Computed values

HSE12s run on ZrPdAgSn [F4̄3m] finished: DOS within ~0.2 eV of EF = 0.313 states/eV per atom, average electron speed at the Fermi level = 7.499 10⁵ m/s, polycrystalline shear modulus in the Voigt-Reuss-Hill approximation = 24.61 GPa, E_Hill = 69.56 GPa, elastic modulus C11 = 137.8 GPa, elastic modulus C12 = 131.1 GPa
LDA (VWN) run on SrMg₂InZn [I4mm], keeping the SrMg₂InSn lattice finished: DOS within ~0.2 eV of EF = 0.656 states/eV per atom
HSE run on ScZrV₂Bi₂ [I4mm] finished: DOS within ~0.2 eV of EF = 0.478 states/eV per atom
optPBE-vdW run on Ti₃C [Cmmm] finished: DOS within ~0.2 eV of EF = 0.782 states/eV per atom, average electron speed at the Fermi level = 2.598 10⁵ m/s
LDA (VWN) run on Pd₅Ag₃ [Cmmm], uniaxial [010] strain of +1.6%, laterally clamped finished: DOS within ~0.2 eV of EF = 0.863 states/eV per atom
optB88-vdW run on Co₂Zn₂Ge [P3̄m1] finished: DOS within ~0.2 eV of EF = 0.659 states/eV per atom
GGA-PBEsol run on KRhF₆ [R3̄] finished: DOS within ~0.2 eV of EF = 1.004 states/eV per atom, spin polarization near EF = -100 %, largest local magnetic moment (spin contribution) = 1.042 μ_B
LDA (VWN) run on hcp Al [P6₃/mmc], under uniaxial strain of -0.8% in the [0001] direction finished: DOS within ~0.2 eV of EF = 0.406 states/eV per atom, average electron speed at the Fermi level = 15.10 10⁵ m/s
optPBE-vdW run on TaVAl [Imma] finished: DOS within ~0.2 eV of EF = 0.833 states/eV per atom
optB88-vdW run on SnSeTe [P3̄m1], keeping the TiSeTe lattice finished: DOS within ~0.2 eV of EF = 0.445 states/eV per atom
r²SCAN run on TiMo₂AlN₄ [P3m1] finished: DOS within ~0.2 eV of EF = 0.397 states/eV per atom
r²SCAN run on Tl₂MoCl₆ [Fm3̄m] finished: DOS within ~0.2 eV of EF = 0.628 states/eV per atom, spin polarization near EF = 100 %, largest local magnetic moment (spin contribution) = 1.748 μ_B
r²SCAN run on TiPdGe [P-62m], -0.5% uniaxial strain along [11-20] finished: DOS within ~0.2 eV of EF = 0.500 states/eV per atom, elastic strain energy = 0.251 meV atom⁻¹, uniaxial tensile stress (negative in compression) = -0.789 GPa
LDA (VWN) run on cubic BaMoO₃, under uniaxial strain of -1% in the [001] direction finished: DOS within ~0.2 eV of EF = 0.377 states/eV per atom
r²SCAN run on Mg₂Sc₆N [Fm3̄m] (remark: doubtful: the average over energy may be far from the value at the Fermi level itself, and can even change the other way) finished: DOS within ~0.2 eV of EF = 0.802 states/eV per atom
r2SCAN+SOC run on Zr4O2SbS [P-6m2], on the lattice of Zr4C2SbS finished: DOS within ~0.2 eV of EF = 0.595 states/eV per atom
HSE run on Nb₂WMoC₄ [Cm] finished: DOS within ~0.2 eV of EF = 0.351 states/eV per atom
r²SCAN run on Ta₅Pd₂ [I4/mmm], (001) in-plane biaxial strain of +0.8% finished: DOS within ~0.2 eV of EF = 0.815 states/eV per atom, elastic strain energy = 1.868 meV atom⁻¹, average in-plane stress (tensile positive) = 2.040 GPa
DFT-LDA run on TiRuGa [Imma] finished: DOS within ~0.2 eV of EF = 1.128 states/eV per atom
HSE run on Cu₃P₂ [P4̄m2] finished: DOS within ~0.2 eV of EF = 0.307 states/eV per atom
r²SCAN run on CrP [I4₁md], keeping the VP lattice finished: DOS within ~0.2 eV of EF = 0.681 states/eV per atom, average electron speed at the Fermi level = 1.678 10⁵ m/s, spin polarization near EF = 44.72 %, largest local magnetic moment (spin contribution) = 1.230 μ_B
GGA-PBEsol run on Ba₂TiS₂Te₂ [I4/mmm] finished: DOS within ~0.2 eV of EF = 0.192 states/eV per atom, polycrystalline shear modulus in the Voigt-Reuss-Hill approximation = 21.37 GPa, E_Hill = 56.09 GPa, elastic modulus C11 = 100.2 GPa, elastic modulus C12 = 50.99 GPa, elastic modulus C13 = 18.43 GPa
r2SCAN+rVV10 run on ScMnPb [P63/mmc] finished: DOS within ~0.2 eV of EF = 0.844 states/eV per atom, spin polarization near EF = -48.70 %, largest local magnetic moment (spin contribution) = 3.919 μ_B
r2SCAN+SOC run on BaRh₃B₂ [P6/mmm] finished: DOS within ~0.2 eV of EF = 0.295 states/eV per atom
HSE03 run on MoNiAl₂ [Fm3̄m], (001) in-plane biaxial strain of +2% finished: DOS within ~0.2 eV of EF = 0.721 states/eV per atom, average electron speed at the Fermi level = 4.631 10⁵ m/s, average in-plane stress (tensile positive) = 5.158 GPa
HSEsol+SOC run on LuOsSi3 [I4mm] finished: DOS within ~0.2 eV of EF = 0.327 states/eV per atom
HSE run on Hf2V3Pt [R-3m], -0.75% uniaxial strain along [0001] finished: DOS within ~0.2 eV of EF = 0.638 states/eV per atom, elastic strain energy = 0.778 meV atom⁻¹, uniaxial tensile stress (negative in compression) = -1.914 GPa
GGA-PBEsol run on SrAg2Ga [R-3m] finished: DOS within ~0.2 eV of EF = 0.504 states/eV per atom, average electron speed at the Fermi level = 6.691 10⁵ m/s, polycrystalline shear modulus in the Voigt-Reuss-Hill approximation = 22.71 GPa, E_Hill = 58.82 GPa, Poisson's ratio from the Hill-averaged bulk and shear moduli = 0.295, longitudinal wave speed cL in a polycrystal = 3.456 km s⁻¹
r²SCAN run on Ta₂NbWRu₂ [Cmmm] finished: DOS within ~0.2 eV of EF = 0.649 states/eV per atom, polarization-averaged intraband plasma energy = 4.244 eV, directionally averaged resistivity–mean free path product = 13.58 10⁻¹⁶ Ω m²
rVV10 run on ScIr2Ga4 [R-3m] finished: DOS within ~0.2 eV of EF = 0.533 states/eV per atom
optB86b-vdW run on Pd [Fm3̄m], under biaxial strain of +1.5% in the (111) plane, other dimensions fixed finished: DOS within ~0.2 eV of EF = 2.325 states/eV per atom, average electron speed at the Fermi level = 2.783 10⁵ m/s, polarization-averaged intraband plasma energy = 7.067 eV, unscreened plasma energy in the basal plane = 6.971 eV, c-axis unscreened plasma energy = 7.253 eV, directionally averaged resistivity–mean free path product = 4.271 10⁻¹⁶ Ω m²; vs measured: unstrained Pd (Fm-3m): plasma energy = 6.5 eV (crystalline, Drude fit), plasma energy = 5.46 eV (Drude fit by eye to infrared optical constants), plasma energy = 5.67 eV (from infrared Drude fit, optical)
WC run on rocksalt CdSe, (001) in-plane biaxial strain of -1% finished: DOS within ~0.2 eV of EF = 0.311 states/eV per atom, average electron speed at the Fermi level = 4.126 10⁵ m/s